Computed values

At the DFT-PBE level, the (001) surface of PdP2 [C2/c] (7.5 Å film) shows a workfunction of 4.93 eV. According to HSE06@PBE, a sheet of BiSbI6 [R3] (2 layers) has an IP of 6.54 eV. At the DFT-PBE level, a neutral Cd vacancy in ZnCd3O4 [P-43m] (32-atom cell) shows a M_tot per cell of 1.996 Bohr magnetons and a maximum local spin moment of 0.248 Bohr magnetons. At the SevenNet-l3i5 (machine-learned potential) level, neutral antisite Ag on the Sn sublattice (Ag_Sn) in AgSnSe2 (silver tin diselenide) [R-3m, No. 166] (supercell size: 28 atoms, reference: pure elements) shows an E_form of 0.71 eV. According to SevenNet-0 (machine-learned potential), a (10-10)-oriented 4H-silicon carbide surface [P63mc, No. 186] (hydrogen-terminated film, 5.3 Å thick) has a surface formation energy with respect to the bulk and H2 molecules of -0.088 J/m2. At the PBE+D3(BJ) level, a sheet of HfZrTaSe6 [Cm] (1 layer) shows a workfunction of 4.94 eV. At the DFT-PBEsol level, a neutral vacant Te site (Vac_Te) (next to 2 Bi and 1 Sb) in a sheet of BiSbSeTe2 (supercell size: 20 atoms, reference: pure elements) shows an E_form of 1.33 eV. According to DFT-PBEsol, a neutral Sn vacancy in GeSi2C2Sn [I-4m2] (30-atom cell, from the pure elements) has an E_form of 2.88 eV. According to DFT-PBE, the (100) surface plane of NiB (nickel monoboride) [Cmcm, No. 63] (slab thickness = 4.3 Å) has a workfunction of 4.82 eV. At the DFT-PBE level, a (100)-oriented Al6HfZr surface [I4mm, No. 107] (slab thickness = 8.0 Å) (remark: doubtful: it includes the strain energy of another functional's geometry) shows an E_surf of 1.70 J/m2. According to PET-OMAD-S (machine-learned potential), Cd replacing Ga (Cd_Ga) in AsGaInP [P-4m2, No. 115] (ε_biaxial = +1.5%, strain plane (001) in the ordered-cell basis, doping level 1/8) has a substitution energy of 0.86 eV. At the SevenNet-l3i5 (machine-learned potential) level, bcc tungsten shows a mean atomic volume of 16.2 Å3/atom. Experiment gives it a volume of 15.85 Å³/atom (298 K, diffraction). At the PET-OMAD-S (machine-learned potential) level, Sn2SiGe3 [P3m1] shows a VRH shear modulus G of 28.53 GPa, a Young's modulus (Voigt–Reuss–Hill average) of 73.19 GPa, an elastic stiffness c11 of 97.64 GPa, an elastic stiffness c12 of 36.95 GPa, an elastic stiffness c13 of 31.97 GPa and an elastic stiffness c33 of 108.4 GPa. According to SCAN, HfSSe [P3m1, No. 156] has a calculated max. energy gap near EF of 0.477 eV and a calculated HOMO-LUMO gap of 0.477 eV. At the PET-OMat-S (machine-learned potential) level, a (11-20)-oriented GeSi surface [R3m, No. 160] (hydrogen-terminated film, 13.9 Å thick) shows a surface formation energy with respect to the bulk and H2 molecules of 0.158 J/m2. According to DFT-r2SCAN, Cd3Ir3La2Th [Amm2, No. 38] has a La–neighbour distance averaged over the 11 closest atoms of 3.261 Å.